{"compound": "GeGa2Te4", "space_group": "I-4m2", "system": "on the lattice of GeSc2Te4", "method": "LDA", "calculated bandgap [eV]": 0.00}
{"compound": "Ag3PS3", "space_group": "R3c", "method": "MS2", "calculated bandgap [eV]": 1.45}
{"compound": "mercury thiogallate", "space_group": "Ama2", "system": "(001)-plane biaxial strain: -1.2%", "method": "HSE06@PBE", "calculated bandgap [eV]": 1.63, "measured": "unstrained HgGa2S4 (phase not stated): band gap = 2.84 eV (direct)"}
{"compound": "Ga2O3", "space_group": "Pbcn", "method": "PBEsol", "calculated bandgap [eV]": 2.41, "measured": "Ga2O3 (phase not stated): band gap = 4.6 eV (probably optical gap)"}
{"compound": "Cr2AlNbSe6 (chromium aluminum niobium selenide)", "space_group": "R3", "system": "(0001)-plane biaxial strain: -0.75%", "method": "HSE06", "calculated bandgap [eV]": 0.00}
{"compound": "intermetallic YHf2Zr", "space_group": "Pmm2", "method": "revPBE", "calculated bandgap [eV]": 0.00}
{"compound": "potassium aluminum molybdate", "space_group": "P-3m1", "system": "external pressure of 6 GPa", "method": "HSE06@PBE", "calculated bandgap [eV]": 5.75}
{"compound": "Re4S3Se3Te2", "space_group": "P3m1", "system": "same cell size and shape as W4S3Se3Te2", "method": "LDA", "calculated bandgap [eV]": 0.00}
{"compound": "vanadium(II) chloride", "space_group": "C2/m", "system": "(001)-plane biaxial strain: +0.75%", "method": "PBE+D3(BJ)", "calculated bandgap [eV]": 1.32}
{"compound": "intermetallic TiFe2Co2Ni7", "space_group": "P-4m2", "system": "same cell size and shape as MnFe2Co2Ni7", "method": "LDA", "calculated bandgap [eV]": 0.00}
{"compound": "α-SnSe", "space_group": "Pnma", "method": "LDA", "calculated bandgap [eV]": 0.33, "measured": "band gap = 0.8 eV (orthorhombic layered (GeS type), single crystal, 300 K, optical reflectance)"}
{"compound": "CoNi3Si8 (cobalt nickel silicide)", "space_group": "C2/m", "system": "(100)-plane biaxial strain: -2%", "method": "vdW-DF-C09", "calculated bandgap [eV]": 0.00}
{"compound": "RbAlH4", "space_group": "I-4m2", "method": "PBE", "calculated bandgap [eV]": 4.13}
{"compound": "K5SnAs3", "space_group": "P21/c", "system": "+0.5% biaxial strain in the (001) plane", "method": "HSE06@PBE", "calculated bandgap [eV]": 1.25}
{"compound": "cobalt chromate", "space_group": "Cmcm", "method": "PBE", "calculated bandgap [eV]": 0.00}
{"compound": "HfTiO4", "space_group": "P21/c", "method": "GW (G0W0@PBE)", "calculated bandgap [eV]": 3.84, "measured": "HfTiO4 (orthorhombic, Pbcn): optical gap = 3.42 eV (film, annealed, indirect allowed transition, XPS Hf:Ti 0.38:0.62, optical absorption)"}
{"compound": "PdCd", "space_group": "P-6m2", "system": "on the lattice of AgCd", "method": "PBE", "calculated bandgap [eV]": 0.00}
{"compound": "24R-silicon carbide", "system": "(0001)-plane biaxial strain: -1.5%", "method": "PBEsol", "calculated bandgap [eV]": 1.53, "measured": "unstrained SiC (24R, R3m): band gap = 2.73 eV (indirect, exciton energy gap (exciton binding energy not added), low temperature, optical absorption and luminescence)"}
{"compound": "ilmenite-type magnesium metagermanate", "space_group": "R-3", "method": "HSE06@PBE", "calculated bandgap [eV]": 5.36, "measured": "MgGeO3 (Pbca): optical gap = 5.68 eV (polycrystal, 295 K, diffuse reflectance)"}
{"compound": "Ba2BiTaSe6 (barium bismuth tantalum selenide)", "space_group": "Fm-3m", "method": "HSE06@PBE", "calculated bandgap [eV]": 1.38}
{"compound": "zirconium dioxide", "space_group": "C2/m", "method": "PBE0", "calculated bandgap [eV]": 6.78, "measured": "ZrO2 (phase not stated): band gap = 5.8 eV"}
{"compound": "CuBC", "space_group": "P-6m2", "method": "LAK", "calculated bandgap [eV]": 0.00}
{"compound": "MgAl", "space_group": "R-3m", "system": "-1% uniaxial strain along [1-100]", "method": "PBE", "calculated bandgap [eV]": 0.00, "measured": "unstrained MgAl (phase not stated): band gap = 0 eV (metallic, no gap)"}
{"compound": "Ti2CN", "space_group": "P3m1", "system": "+2.4% uniaxial deformation along [0001], cell otherwise fixed", "method": "LDA", "calculated bandgap [eV]": 0.00}